We ran r2SCAN on Pt2CuAl (I4/mmm, no. 139) and found that its lattice constant a is 4.006 Å and its lattice constant c is 6.858 Å.
We ran HSE06 on wurtzite-derived ZnSiN2 and found that its lattice constant a is 5.239 Å, its lattice constant b is 6.264 Å and its lattice constant c is 5.019 Å. In the lab, it shows a = 5.246, b = 6.28, c = 5.022 Å (powder XRD, on the paper's own axes).
When NbV2W9 (Immm) is calculated with r2SCAN, the lattice constant a is 4.453 Å, the lattice constant b is 6.298 Å, the lattice constant c is 13.35 Å, the density is 16.41 g/cm³, the mean distance to the nearest neighbour is 2.700 Å and the mean distance from V to its 8 nearest neighbours is 2.715 Å.
When a zinc dopant on a platinum site (ZnPt) in RuRh2Pt (I4/mmm, no. 139) (x_Zn = 12.5%) is calculated with r2SCAN, the lattice constant a is 3.818 Å, the lattice constant c is 7.666 Å, the mean distance from the doped site to its 12 nearest neighbours is 2.701 Å and the change in volume per atom is -0.355 %.
When a bromine dopant on a chlorine site (BrCl) (6-fold site) in Suzuki-type Li6FeCl8 (x_Br = 12.5%) is calculated with r2SCAN, the lattice constant a is 10.30 Å, the mean distance from the doped site to its 6 nearest neighbours is 2.636 Å and the change in volume per atom is 3.186 %.
When an indium dopant on a magnesium site (InMg) in MgYAu2 (Fm-3m, no. 225) (1 out of 8) is calculated with r2SCAN, the lattice constant a is 6.904 Å, the mean distance from the doped site to its 8 nearest neighbours is 3.062 Å and the change in volume per atom is 0.379 %.
We ran HSE06 on a bismuth dopant on a silicon site (BiSi) (site 2 of 5) in CaSi2O5 (P-1, no. 2) (1 out of 8) and found that its lattice constant a is 7.125 Å, its lattice constant b is 7.705 Å, its lattice constant c is 7.623 Å, its mean distance from the doped site to its 6 nearest neighbours is 2.232 Å and its change in volume per atom is 17.74 %.
We ran r2SCAN on a mercury dopant on a gallium site (HgGa) (6-fold site) in KGa3 (F222, no. 22) (1 out of 18) and found that its lattice constant a is 8.809 Å, its lattice constant b is 8.862 Å, its lattice constant c is 14.86 Å, its mean distance from the doped site to its 6 nearest neighbours is 2.790 Å and its change in volume per atom is 1.315 %.
When an indium dopant on a magnesium site (InMg) (12-fold site) in Mg2Rh (P-62m, no. 189) (1 out of 18) is calculated with r2SCAN, the lattice constant a is 7.475 Å, the lattice constant c is 3.143 Å, the mean distance from the doped site to its 12 nearest neighbours is 2.931 Å and the change in volume per atom is 0.752 %.
When a copper dopant on a zinc site (CuZn) in Ba2IrZnN (P4/mmm, no. 123) (x_Cu = 16.7%) is calculated with r2SCAN, the lattice constant a is 5.786 Å, the lattice constant c is 3.782 Å, the mean distance from the doped site to its 14 nearest neighbours is 3.669 Å and the change in volume per atom is -0.470 %.
We ran r2SCAN on SrAu2AgZn2 (P-3m1) and found that its lattice constant a is 4.471 Å, its lattice constant c is 7.172 Å, its density is 9.631 g/cm³, its mean distance to the nearest neighbour is 2.760 Å and its shortest distance between two atoms is 2.596 Å.
When In2TeSe (P3m1) is calculated with r2SCAN+D3(BJ), the lattice constant a is 4.176 Å and the lattice constant c is 17.28 Å.
We ran PBEsol on PbSn2S3 (P-3m1) and found that its lattice constant a is 4.091 Å, its lattice constant c is 10.03 Å, its density is 6.176 g/cm³, its mean distance to the nearest neighbour is 2.881 Å and its shortest distance between two atoms is 2.869 Å.
When a germanium dopant on a silicon site (GeSi) in Fe2Al3Si (Fd-3m, no. 227) (1 out of 4) is calculated with r2SCAN, the lattice constant a is 10.70 Å, the mean distance from the doped site to its 12 nearest neighbours is 2.526 Å and the change in volume per atom is 1.032 %.
When a titanium dopant on a vanadium site (Ti_V) (site 1 of 3) in V3GaO8 (Cm, no. 8) (x_Ti = 16.7%) is calculated with r2SCAN, the lattice constant a is 12.06 Å, the lattice constant b is 3.651 Å, the lattice constant c is 6.485 Å, the mean distance from the doped site to its 4 nearest neighbours is 1.870 Å and the change in volume per atom is 1.365 %.
When a manganese dopant on a zinc site (MnZn) in InGaZnO4 (R3m, no. 160) (1 out of 4) is calculated with HSE06, the lattice constant a is 3.319 Å, the lattice constant c is 25.88 Å, the mean distance from the doped site to its 4 nearest neighbours is 2.055 Å and the change in volume per atom is 0.851 %.